First-principles data

We ran HSE06+D3 on defect chalcopyrite CdAl2Te4 in I-4 and found that its computed VBM–CBM gap is 2.46 eV.

When Ca7CdNb16O32 in Cm is calculated with r²SCANh, the computed VBM–CBM gap is 1.62 eV.

We ran r²SCANh on L12 Pt3Zn in Pm-3m and found that its computed VBM–CBM gap is 0.00 eV.

When titanium nitride fluoride in Pmmn is calculated with DD-r²SCANH, the computed VBM–CBM gap is 1.81 eV.

When Ba2WO5 in Pnma is calculated with G0W0 with spin-orbit coupling, the computed VBM–CBM gap is 4.68 eV. When it is measured, the band gap is 3.9 eV (powder, UV-vis diffuse reflectance).

When Zn3Al2Se6 in C2 is calculated with HSE06, the computed VBM–CBM gap is 2.98 eV.

We ran r²SCAN on MnPt4Zn3 in I4/mmm and found that its computed VBM–CBM gap is 0.00 eV.

When alpha-strontium metasilicate is calculated with r²SCAN, the computed VBM–CBM gap is 5.33 eV.

We ran HSE06 on Hg24Cd7CoSe32 in Cm and found that its computed VBM–CBM gap is 0.32 eV.

We ran HSE06 on Na3ReN3 in P21/c and found that its computed VBM–CBM gap is 2.71 eV.

When Zn8AsP7Se8S16 in Cm is calculated with HSE06, the computed VBM–CBM gap is 2.63 eV.

We ran r²SCAN on Ti2Nb3Mo4 in I4/mmm and found that its computed VBM–CBM gap is 0.00 eV.